First-principles data

As measured, unstrained HfO2 (P21/c) has a volume of 11.53 Å³/atom (diffraction). We ran GGA-PBE on monoclinic HfO2 (P21/c) ((001) in-plane biaxial strain of +1.5%) and found that its volume per atom is 12 Å³ per atom.
We ran r²SCAN on MoO8TaV (Cm) and found that its volume per atom is 13 Å³ per atom.
We ran Stillinger-Weber (force field) on CdZnS2 (P3m1) and found that its volume per atom is 22 Å³ per atom.
We ran RPBE on AlGaInP3 (P3m1) and found that its volume per atom is 23 Å³ per atom.
When BrCl2Cs3 (Immm) (-1.2% axial strain in the [100] direction) is calculated with GGA-PBE, the volume per atom is 46 Å³ per atom.
We ran PET-MAD-S 1.6 (machine-learned potential) on HfNbO8Zr2 (P-4m2) and found that its volume per atom is 11 Å³ per atom.
We ran PET-OMat-S (machine-learned potential) on BiO6Sr2Ta (Pmm2) (external pressure of 2 GPa) and found that its volume per atom is 17 Å³ per atom.
We ran GGA-PBE on TiTaC2 (P4/mmm) and found that its volume per atom is 11 Å³ per atom.
Measurements on HfN (Fm-3m) find a volume of 11.53 Å³/atom (diffraction). We ran BLYP on B1 HfN and found that its volume per atom is 12 Å³ per atom.
Measurements on BaFeO3 (R3m) find a volume of 13.08 Å³/atom (293 K, diffraction). We ran GGA-PBEsol on BaFeO3 (Pm-3m) (spin-polarized, FM) and found that its volume per atom is 12 Å³ per atom.
When Au2In6Sn (P-3m1) ((0001) in-plane biaxial strain of -2.4%) is calculated with r²SCAN, the volume per atom is 25 Å³ per atom.
When ordered LiIn0.5Al0.5Te2 (I-4) is calculated with PET-MAD-S 1.6 (machine-learned potential), the volume per atom is 32 Å³ per atom.
When As2In4NP (Cm) ((001) in-plane biaxial strain of +0.8%) is calculated with DFT-LDA, the volume per atom is 24 Å³ per atom.
We ran GGA-PBE on F4MnNi (Cmmm) and found that its volume per atom is 12 Å³ per atom.
When Al6CuNi (P-6m2) is calculated with DFT-LDA, the volume per atom is 14 Å³ per atom.
Measurements on B6La (Pm-3m) find a volume of 10.26 Å³/atom (diffraction). When B6La (Pm-3m) is calculated with optB88-vdW, the volume per atom is 10 Å³ per atom.
In experiments on unstrained MgP2Si (I-42d), the volume is 20.65 Å³/atom (diffraction). When chalcopyrite MgP2Si (+1.6% axial strain in the [001] direction) is calculated with GGA-PBE, the volume per atom is 21 Å³ per atom.
Experimentally, Al (Fm-3m) has a volume of 16.41 Å³/atom (diffraction). We ran CHGNet 0.3.0 (machine-learned potential) on Al and found that its volume per atom is 17 Å³ per atom.
We ran GGA-PBEsol on ordered Ge0.125Si0.875 (R3) and found that its volume per atom is 18 Å³ per atom.
We ran GFN1-xTB (tight binding) on ordered W0.25Mo0.75S2 (P-6m2) ((0001) in-plane biaxial strain of -1%) (remark: doubtful: it relaxed to a cell whose proportions differ from the given one's by over 8%) and found that its volume per atom is 17 Å³ per atom.
As measured, Ni3Fe (Pm-3m) has a volume of 11.14 Å³/atom (diffraction). When L12 Ni3Fe (Pm-3m) is calculated with GGA-PBEsol, the volume per atom is 11 Å³ per atom.
We ran GGA-PBEsol on WAlN2 (P3m1) (+2.4% biaxial strain in the (0001) plane) and found that its volume per atom is 11 Å³ per atom.
In experiments on Sn (I41/amd), the volume is 27.06 Å³/atom (298 K, diffraction). We ran GGA-PBEsol on R8 Sn (R-3) and found that its volume per atom is 30 Å³ per atom.
In the lab, unstrained CuInSe2 (I-42d) shows a volume of 24.26 Å³/atom (diffraction). We ran PET-OMat-S (machine-learned potential) on chalcopyrite CuInSe2 (+2.4% axial strain in the [110] direction) and found that its volume per atom is 26 Å³ per atom.